First-principles data

DFT-HSE06 run on BaGe2As2 (P42mc) finished: formation enthalpy = -0.60 eV per atom
LAK run on cubic Be2C (beryllium carbide) (Fm-3m) finished: volume = 6.7 Å^3/atom [experiment: volume 6.77 Å³/atom (diffraction)]